NiAlO3 (space group R3)
functional: HSE
theoretical band gap: 1.8 eV

RhSeCl (space group P63mc, no. 186)
functional: HSE
theoretical band gap: 2.4 eV
experiment: band gap = 1.4 eV (powder, 295 K, transmission EELS onset)

PaOCl3 (space group C2/m, no. 12)
functional: an optimally tuned hybrid with spin-orbit coupling
theoretical band gap: 5.6 eV

YAuPb (space group F-43m, no. 216)
functional: HSE
theoretical band gap: 0.0 eV

Tl4SnSe3S (space group P-1, no. 2)
functional: HSE
theoretical band gap: 1.6 eV

trigonal KLiSO4
functional: DD-r2SCANH
theoretical band gap: 10.2 eV

Ca(HSO4)2·2H2O (space group P-1, no. 2)
functional: evGW0
theoretical band gap: 10.1 eV

TmPt3 (space group Pm-3m, no. 221)
functional: r²SCAN
remark: 4f levels left out
theoretical band gap: 0.0 eV

ilmenite-type MnSnO3 (space group R-3)
functional: r2SCAN+U
theoretical band gap: 1.5 eV

UCo4B4 (space group P42/nmc)
functional: r²SCAN
theoretical band gap: 0.0 eV

Ba3Ga2O5Cl2 (space group I4/mmm, no. 139)
functional: HSE
theoretical band gap: 2.7 eV

Ti5Ga (space group P-6m2)
functional: GGA-PBE
theoretical band gap: 0.0 eV

K2NiO2 (space group I4/mmm, no. 139)
functional: HSE
theoretical band gap: 4.0 eV

K3ReO2(CN)4 (space group P-1, no. 2)
functional: r²SCAN
theoretical band gap: 2.8 eV

Cs3V7O16 (space group P-1, no. 2)
functional: r2SCAN+U
theoretical band gap: 0.4 eV

SnIF (space group Pnma, no. 62)
functional: HSE
theoretical band gap: 3.2 eV

half-Heusler LiGaSn (space group F-43m, no. 216)
functional: HSE
theoretical band gap: 0.0 eV

Tl4Bi3Cu3O8 (space group P1, no. 1)
functional: HSE
theoretical band gap: 1.8 eV

Rb2Nb2P2S11 (space group P21/m, no. 11)
functional: r2SCAN+rVV10
theoretical band gap: 1.4 eV

MgSiPoTe4 (space group I-4, no. 82)
functional: HSE06 with spin-orbit coupling
theoretical band gap: 1.4 eV

NaLuW2O8 (space group P2, no. 3)
functional: r²SCAN
theoretical band gap: 3.8 eV

NdScN2 (space group R-3m)
functional: GGA-PBE
remark: 4f levels left out
theoretical band gap: 0.0 eV

K4Li2Y3H10 (space group I4mm, no. 107)
functional: GGA-PBE
theoretical band gap: 0.0 eV

Fe2NiPtN (space group P4/mmm, no. 123)
functional: GGA-PBE
theoretical band gap: 0.0 eV